Ti3O5(OH)2 (space group C2/m) by PBE0 → computed minimum direct energy gap 5.73 eV [lab value: Ti3O5(OH)2 (layered trititanate, C2/m): band gap 3.65 eV (nanostructure, UV-vis diffuse reflectance)]
Pb2NbO2(SeO3)2Cl (space group P21), r2SCAN-optimized structure by HSE06 → computed band gap 3.59 eV [lab value: Pb2NbO2(SeO3)2Cl (monoclinic): band gap 3.67 eV]
orthorhombic TbMnO3, using the r2SCAN+U-optimized structure by r2SCAN+U with independent particles and HSE06's gap, where absorption reaches 1 per μm (remark: 4f levels left out) → computed optical bandgap (E_g^opt) 2.68 eV [lab value: smallest direct gap 1.7 eV (single crystal, 295 K, ellipsometry)]
MnSn2 (space group I4/mcm) by B3LYP → formation energy per atom 0.16 eV per atom [lab value: formation enthalpy -27.4 kJ/mol, or -0.0947 eV/atom (tetragonal, 298 K)]
orthorhombic YAlO3 by r2SCAN0 → isotropic shear modulus 134 GPa, polycrystalline elastic modulus E 334 GPa, aggregate Poisson's ratio 0.249, elastic stiffness coefficient c11 334 GPa, elastic stiffness coefficient c12 144 GPa, elastic stiffness coefficient c13 138 GPa
PbO (space group P4/nmm) by B3LYP (remark: it relaxed far from the starting structure) → cell parameter a 4.046 Å, c 6.729 Å [lab value: a = 3.976, c = 5.023 Å (tetragonal)]
A15 V3Ir by r2SCANh → cell parameter a 4.740 Å [lab value: a = 4.785 Å (Cr3Si type)]
double perovskite Ba2CoWO6 by PBEsol → volume 12.9 A^3/atom [lab value: volume 13.30 Å³/atom (diffraction)]
alpha-Mn3O4 by B3LYP → compression modulus 129 GPa [lab value: bulk modulus 134 GPa (tetragonal spinel, powder, high-pressure XRD)]
FePS3 (space group C2/m) by PBE0 → formation energy per atom -0.56 eV per atom
skutterudite LaOs4Sb12 by optB88-vdW → volume 24.8 A^3/atom
hexagonal perovskite Ba5Ta4O15 by revPBE+D3 → high-frequency dielectric constant 4.72
wurtzite ZnO (space group P63mc) by revTPSS → P-wave velocity 5.75 km s⁻¹, shear sound velocity 2.46 km s⁻¹, Debye temperature 360 K [lab value: longitudinal speed of sound 5.96 km/s (Voigt-Reuss-Hill average of measured elastic constants), transverse speed of sound 3 km/s, Debye temperature 410 K (zincite, from elastic constants)]
Sr2CuO2Cl2 (space group I4/mmm) by PBE+D3 → magnetic moment per atom 0.00 μB per atom
vacancy-ordered double perovskite Cs2TeI6 by HSE06, corrected for spin-orbit coupling → formation energy per atom -0.88 eV per atom
zincochromite (ZnCr2O4) by B3LYP → compression modulus 189 GPa [lab value: bulk modulus 183.1 GPa (spinel)]
chalcopyrite CdGeAs2 (space group I-42d) by HSE06 → volume 25.3 A^3/atom
BaNd2ZnO5 (space group I4/mcm) by r2SCAN+D3 → cell parameter a 6.747 Å, c 11.520 Å [lab value: a = 6.763, c = 11.542 Å (300 K, neutron and synchrotron X-ray powder diffraction)]
TlBiS2 (space group R-3m), at the r2SCAN+rVV10 geometry by HSE06 → computed minimum direct energy gap 0.83 eV [lab value: band gap 0.4 eV]
211 MAX phase Ti2AlC by B3LYP → elastic stiffness coefficient c33 275 GPa, elastic stiffness coefficient c44 110 GPa, elastic stiffness coefficient c66 118 GPa
rock-salt CaS (space group Fm-3m) by revPBE (remark: of the electrons alone, at long wavelengths) → refractive index (RI) 2.20, birefringence Δn 0.000
YAG (Y3Al5O12) (space group Ia-3d), r2SCAN-optimized structure by r2SCAN with independent particles and HSE06's gap, at long wavelengths → refractive index (RI) 1.79, birefringence Δn 0.000 [lab value: refractive index 1.83 (cubic, single crystal, at 589 nm, synthetic)]
CrB (space group Cmcm) by r2SCANh → spin contribution to the Cr magnetic moment 1.07 μB
rutile MnF2 (space group P42/mnm), using the r2SCAN+U-optimized structure by HISS → computed band gap 5.94 eV [lab value: band gap 9.0 eV (rutile)]
CsTmCdTe3 (space group Cmcm) by revPBE → cell parameter a 4.573 Å, length of lattice vector b 17.883 Å, c 11.972 Å [lab value: a = 4.457, b = 16.824, c = 11.696 Å (293 K, diffraction, on the paper's own axes)]
Eu3Fe5O12 (space group Ia-3d) by RPBE → compression modulus 116 GPa [lab value: bulk modulus 155 GPa (garnet, single crystal, 298 K, from single-crystal stiffnesses)]
V2GeC (space group P63/mmc) by PET-OMat, Reuss's bound at 300 K, on a structure that the potential relaxed and DFT didn't → compression modulus 166 GPa [lab value: bulk modulus 165 GPa (MAX phase)]
hexagonal close-packed Zr by PBE → isotropic shear modulus 34.7 GPa, polycrystalline elastic modulus E 92.7 GPa, aggregate Poisson's ratio 0.335, elastic stiffness coefficient c11 145 GPa, elastic stiffness coefficient c12 62.6 GPa, elastic stiffness coefficient c13 66.3 GPa [lab value: shear modulus 35.9 GPa, Young's modulus 96 GPa (hcp), Poisson's ratio 0.347 (polycrystal), C11 143.5 GPa (single crystal, 300 K), C12 72.8 GPa (single crystal, ultrasonic), C13 65.3 GPa (single crystal, 298 K)]
AuI (space group P42/ncm) by rev-vdW-DF2 → cell parameter a 4.285 Å, c 14.039 Å [lab value: a = 4.35, c = 13.73 Å (diffraction)]
NdB6 (space group Pm-3m) by rev-vdW-DF2 → isotropic shear modulus 110 GPa, polycrystalline elastic modulus E 274 GPa, aggregate Poisson's ratio 0.243, elastic stiffness coefficient c11 469 GPa, elastic stiffness coefficient c12 32.3 GPa, elastic stiffness coefficient c13 32.3 GPa [lab value: C11 469 GPa (single crystal, 200 K, ultrasonic), C12 73 GPa (single crystal, 200 K, ultrasonic)]
β-NaFeO2-type ZnGeN2, r2SCAN-optimized structure by G0W0@PBE → computed minimum direct energy gap 3.25 eV [lab value: band gap 3.42 eV (powder)]
Nd3Ni13B2 (space group P6/mmm) by PBEsol (remark: 4f moments left out) → spin contribution to the Ni magnetic moment 0.26 μB